First-principles data

According to r2SCAN, NaLaSn2O6 [Fm-3m] has a length of lattice vector a of 8.054 Å, a D_calc of 6.296 g/cm³, an average nearest-neighbor distance of 2.180 Å, a minimum distance from Sn to its nearest neighbors of 2.014 Å and a maximum distance from Sn to its first-shell neighbors of 2.014 Å.
According to vdW-DF-cx, SnVHf2Se8 [P-3m1] has a density of electronic states g(E) within roughly 0.4 eV on either side of the Fermi level of 0.309 states/eV per atom, a spin polarization near the Fermi level of 60.36 % and a max. atomic spin moment m_s of 1.370 μ_B.
At the PBEsol level, MoW2Si6 [C222] (-1.2% biaxial strain in the (100) plane) (remark: without LO-TO splitting) shows an ω_max(Γ) of 437 cm-1.
According to r2SCAN, LaFe4Sb12 [Im-3] (remark: doubtful: it includes the strain energy of another functional's geometry) has a ΔH_f of -0.14 eV per atom.
According to RPBE, PtRuHfSi2 [I-4m2] (remark: doubtful: it includes the strain energy of another functional's geometry) has a ΔH_f of -0.72 eV per atom.
At the PBE level, lanthanum silver oxysulfide [I-4m2] shows a mean atomic volume of 20.6 Å3/atom. In the lab, LaAgOS (P4/nmm) shows a volume of 18.53 Å³/atom (diffraction).
At the PBE+D3(BJ) level, Rb5PH2 [P4/mmm] shows a length of lattice vector a of 5.583 Å, a c of 9.386 Å, a D_calc of 2.613 g/cm³ and an average nearest-neighbor distance of 2.915 Å.
At the GW (G0W0 from PBEsol) level, Al2GaInN4 [P-42m] (at 7.5 GPa) shows a calculated band-gap energy of 3.02 eV.
At the PBEsol level, CrLiF3 [P2_13] shows a mean atomic volume of 11.1 Å3/atom.
According to PBEsol, a nanosheet of antimony triselenide has a calculated band-gap energy of 0.48 eV.
At the HSE06 level, CuAu-ordered GaAlAs2 [P-4m2] (+0.5% uniaxial strain along [100]) shows a calculated band-gap energy of 1.91 eV.
According to LDA, Ge2SiN4 [I-42d] has a mean atomic volume of 10.4 Å3/atom.